Simulation summary

Within SOGGA, ZnHg4Se2Te3 [I-4m2, No. 119] ((001) in-plane biaxial strain of -0.5%) is found to have a volume of 30 Å3/atom. Within r2SCAN, K2BaSnI6 [R3, No. 146] (external pressure of 4 GPa) is found to have a volume of 39 Å3/atom. Within r2SCAN, PbBeS2 [R-3m, No. 166] (external pressure of 1.5 GPa) is found to have a volume of 18 Å3/atom. Ti3Pd2PtGe2Si [Amm2, No. 38] (+3% strain applied along the [001] axis) was studied in r2SCAN, where its volume equals 15 Å3/atom. Within r2SCAN, Nb6Pt7 [R-3m, No. 166] is found to have a volume of 17 Å3/atom. In experiments on C16H22O8 (P-1) at ambient pressure, the volume is 9.77 Å³/atom (293 K, diffraction). Within rVV10, C16H22O8 [P-1] (at 3 GPa) is found to have a volume of 8 Å3/atom. Within MACE-MPA-0 (machine-learned potential), Ta3FePd [Cmme, No. 67] is found to have a volume of 16 Å3/atom. Within LDA, NbCr3C4 [Pm-3m, No. 221] (remark: doubtful) is found to have a volume of 9 Å3/atom. Zn2SnPbAs2Sb2 [P1, No. 1] was studied in PET-OMAD-S (machine-learned potential), where its volume equals 29 Å3/atom. Within SevenNet-l3i5 (machine-learned potential), CoNi2Ga [P4/mmm, No. 123] ((001) in-plane biaxial strain of -3%) is found to have a volume of 11 Å3/atom. Within rev-vdW-DF2, HfTi4S10 [P-3m1, No. 164] ((0001) in-plane biaxial strain of -3%) is found to have a volume of 19 Å3/atom. Within PBEsol, YPd4Cu2Cd [R-3m] is found to have a volume of 16 Å3/atom. Co2Pt3 [C2/m, No. 12] was studied in PBEsol, where its volume equals 13 Å3/atom. Sc2S3 [R-3m, No. 166] was studied in LDA, where its volume equals 21 Å3/atom. Within PBEsol, Ba4Zn6AlTlSn8 [I-42m] is found to have a volume of 26 Å3/atom. L1₁-ordered PtCu ((10-10) in-plane biaxial strain of -1.6%) was studied in OFR2, where its volume equals 13 Å3/atom. Au2CuSn [Fm-3m, No. 225] (external pressure of 6 GPa) was studied in PET-OMat-S (machine-learned potential), where its volume equals 17 Å3/atom. Gd4PtHg2Ga [Pmmm, No. 47] (-2.25% strain applied along the [010] axis) was studied in HISS, where its volume equals 24 Å3/atom. Bi2Y2Te3S3 [Pm, No. 6] was studied in r2SCAN+rVV10, where its volume equals 30 Å3/atom. Within HSE06, CaTl2MoWO8 [R3m, No. 160] is found to have a volume of 18 Å3/atom. Within r2SCAN, LaCr4Se8 [R-3m, No. 166] (spin-unpolarized) is found to have a volume of 23 Å3/atom. Ti3MoSi4C8 [R3m, No. 160] (external pressure of 3 GPa) was studied in PET-OMat-S (machine-learned potential), where its volume equals 12 Å3/atom. La2ScAg [I4/mmm, No. 139] was studied in PBEsol, where its volume equals 27 Å3/atom. TaPt [Pm-3m, No. 221] was studied in PBEsol, where its volume equals 17 Å3/atom. Within r2SCAN+D3(BJ), Sc5PTe4 [Immm, No. 71] is found to have a volume of 24 Å3/atom. LaLuO3 [P3m1, No. 156] (+0.75% strain applied along the [11-20] axis) was studied in PBEsol, where its volume equals 14 Å3/atom. ZrGaAl2 [P4/mmm, No. 123] was studied in LDA, where its volume equals 16 Å3/atom. Within PBEsol, Yb2Co3NiSi4 [C222, No. 21] is found to have a volume of 14 Å3/atom. Zn2CrO4 [C2/c] was studied in MACE-MPA-0 (machine-learned potential), where its volume equals 15 Å3/atom. Within PBEsol, Zr5Ge3 [P6_3/mcm, No. 193] ((0001) in-plane biaxial strain of -1%) is found to have a volume of 19 Å3/atom. Within LDA, ZnLuAlSe4 [I-4, No. 82] (external pressure of 4 GPa) is found to have a volume of 21 Å3/atom. BaSrLa2N2O2 [R3m, No. 160] (R3m ordering, 30% unlike pairs) was studied in r2SCAN, where its volume equals 19 Å3/atom.